First-principles data

NbSn3Se8 (P2/m) was studied in rVV10, where its volume equals 26 Å³/atom.

AgBSe2 (C2/m) was studied in PET-OMat-S (machine-learned potential), where its volume equals 21 Å³/atom.

ordered Hg0.25Mg0.75Se0.75Te0.25 (P3m1) ((11-20) plane strained biaxially by +1.2%) was studied in PBEsol, where its volume equals 29 Å³/atom.

Li2ZnSnS4 (I-42m) was studied in vdW-DF-C09, where its volume equals 21 Å³/atom.

CoNiB2 (Amm2) (at a pressure of 8 GPa) was studied in optB88-vdW, where its volume equals 8 Å³/atom.

ordered Ba0.5Sr0.5PdAl2 (Amm2) was studied in r2SCAN+SOC, where its volume equals 24 Å³/atom.

Within LDA, ZrNb2Pt (P42/mmc) is found to have a volume of 18 Å³/atom.

Within PET-OMAD-S (machine-learned potential), rock salt InN (Fm-3m) ((110) plane strained biaxially by -0.8%) is found to have a volume of 12 Å³/atom. Measurements on unstrained InN (P63mc) find a volume of 15.39 Å³/atom (diffraction).